orthorhombic Al2PSb [Pmc21, No. 26] by TM → average volume per atom 24.2 A^3/atom
trigonal TaMoCN [P-3m1, No. 164] by HSE → average volume per atom 10.5 A^3/atom
cubic cuprous oxide [Fd-3m, No. 227] by r2SCAN+rVV10 → average volume per atom 24.2 A^3/atom [experiment: Cu2O (Pn-3m): volume 12.97 Å³/atom (diffraction)]
orthorhombic Co4Pd [Immm, No. 71] by r²SCAN → average volume per atom 11.8 A^3/atom